| Compound | Symmetry | System | experiment | Method | Volume per atom [A^3/atom] |
|---|---|---|---|---|---|
| cubic K (potassium metal) | Im-3m | - | volume = 72.23 Å³/atom (78 K, diffraction) | r2SCAN+rVV10 | 74.6 |
| AgF3 | P6322 | no spin | - | DFT (r2SCAN) | 13.7 |
| hexagonal Hf2Zr2Ga3 intermetallic | P6/mmm | - | - | DFT (r2SCAN) | 18.7 |
| triclinic BeVO2(AsO4) | P1 | - | - | DFT (r2SCAN) | 13.1 |
| tetragonal titanium cadmium hydride (Ti2CdH2) | I4/mmm | - | - | rev-vdW-DF2 | 11.6 |
| Mn2Ni2Be | I4/mmm | - | - | r2SCAN+rVV10 | 10.9 |
| tetragonal Nb4Ni3Os9 intermetallic | P4/mmm | - | - | DFT (r2SCAN) | 14.2 |
| orthorhombic BiIrSe2S | Pnma | - | - | r2SCAN+rVV10 | 21.9 |
| FeGeO3Br | R-3 | - | - | r2SCAN+rVV10 | 19.0 |
| hexagonal nickel manganese sulfide (Ni2MnS3) | P6_3/mcm | - | - | DFT (r2SCAN) | 15.0 |
| hexagonal yttrium cobalt carbide (YCo2C2) | P6_3/mmc | - | - | DFT (r2SCAN) | 11.2 |
| Mn4As2S | I-4m2 | - | - | DFT (r2SCAN) | 20.8 |
| triclinic cesium sodium lanthanum fluoride (CsNaLa3F11) | P1 | - | - | DFT-PBE | 18.2 |
| MnFeGe | P4/nmm | - | - | DFT (r2SCAN) | 13.5 |
| Ni3GeTe2 | P63/mmc | - | - | DFT-PBE | 19.2 |
| cubic Ca4Mg12ZrAl12 intermetallic | I-43m | - | - | DFT (r2SCAN) | 20.6 |
| tetragonal lithium cobalt iron oxide (Li2CoFeO4) | I-4m2 | - | - | DFT (r2SCAN) | 8.7 |
| tetragonal MnRhIr intermetallic | P4/mmm | - | - | DFT (r2SCAN) | 13.6 |
| triclinic copper nickel fluoride (CuNiF6) | P-1 | - | - | DFT (r2SCAN) | 10.8 |
| fluorite-type lead(IV) oxide | - | - | PbO2 (P42/mnm): volume = 13.87 Å³/atom (diffraction) | DFT-PBE | 13.2 |
| hexagonal potassium chromium molybdenum selenide (K2Cr3Mo3Se6) | P-6 | - | - | DFT (r2SCAN) | 22.3 |
| tetragonal EuSF | P4/nmm | - | - | DFT (r2SCAN) | 17.7 |
| hexagonal thulium palladium germanide (Tm2PdGe3) | P6/mmm | - | - | DFT (r2SCAN) | 19.9 |
| orthorhombic cesium silver manganese oxide (CsAgMnO3) | Pmma | - | - | r2SCAN+U | 21.6 |